1. ZrNb3AlN5 (#44): PBEsol enthalpy of formation -1.34 eV atom⁻¹
2. PbSnCdSe3 (#11): r²SCAN conduction-band effective mass 0.39 m_e
3. ordered GaP0.4As0.4Sb0.2 (#5): MACE-MPA-0 (machine-learned potential) elastic Debye temperature θD 321.1 K
4. AuCuZn4 (#12): LDA (VWN) calculated energy band gap 0.00 eV
5. U2Zr (P6/mmm): LAK enthalpy of formation 0.14 eV atom⁻¹
6. Sc4ZrCd5 (P4/mmm): PBEsol (remark: without LO-TO splitting) highest-frequency Γ mode without LO–TO splitting 199 1/cm
7. Ti4TaC5 (I4/m), at 10 GPa: LDA V/N 9.6 A^3/atom
8. LaYAg3Zn (#8), +1% biaxial strain in the (100) plane: r²SCAN cell parameter a 10.78 angstrom, b-axis length 4.707 angstrom, c-axis lattice parameter 7.258 angstrom, volumetric mass density 7.513 g/cm3, average nearest-neighbor distance 2.835 angstrom, shortest Zn–neighbor distance in the first coordination shell 2.647 angstrom
9. B5P2NSb2 (R3m): PBEsol calculated energy band gap 0.00 eV
10. W2NbSe4Te2 (#156): rVV10 V/N 24.1 A^3/atom
11. TaNbNi (#69): HSEsol V/N 15.1 A^3/atom
12. Co2PdSe4 (#2), C2/m order: r²SCAN V/N 17.7 A^3/atom
13. NbNi (#51), +2.4% uniaxial strain along [001]: SCAN DOS within ~0.2 eV of EF 1.001 states/eV per atom, Fermi velocity averaged over the Fermi surface 3.100 10⁵ m/s
14. ZrTeFI (P1): r2SCAN+D3(BJ)-ATM+SOC (remark: doubtful: it includes the strain energy of another functional's geometry) enthalpy of formation -1.93 eV atom⁻¹
15. CoNiAl2 (#225), on the lattice of NiAgAl2: HSE06 net magnetic moment μ 0.41 μB/atom
16. Tl2TaCl2Br4 (#12): N12 (remark: doubtful: a missing or small moment may come from starting with too little spin, or none) DOS within ~0.2 eV of EF 1.009 states/eV per atom
17. ordered Cd0.8Zn0.2O (#79): PBEsol enthalpy of formation -1.11 eV atom⁻¹
18. Nb3W3Mo2 (#35): HSE06 calculated energy band gap 0.00 eV
19. platinum disulfide (#164), on the lattice of NiS2: vdW-DF-cx DOS within ~0.2 eV of EF 0.164 states/eV per atom, Fermi velocity averaged over the Fermi surface 5.020 10⁵ m/s, VRH shear modulus G 75.84 GPa, E_Hill 190.1 GPa, elastic stiffness c11 311.8 GPa, elastic stiffness c12 112.0 GPa
20. Ti3MnPt12 (Im-3m): r²SCAN enthalpy of formation -0.86 eV atom⁻¹
21. Rh2Al3 (#164): PBEsol+DMFT max. long-lived d moment (PM state) 0.053 Bohr magnetons, maximum instantaneous local moment of a d shell 1.095 Bohr magnetons, ratio of the quasiparticle effective mass to the band mass 1.044
22. 1T-titanium ditelluride (#164): r2SCAN+D3(BJ) V/N 27.0 A^3/atom [lab value: volume 26.76 Å³/atom (diffraction)]
23. Ga4Al2PSb5 (#156): SevenNet-0 (machine-learned potential) V/N 28.3 A^3/atom
24. PdSn3P4 (#25): PBEsol DOS within ~0.4 eV of EF 0.288 states/eV per atom, relative energy E_rel (reference: I-42m ordering) 45.26 meV per atom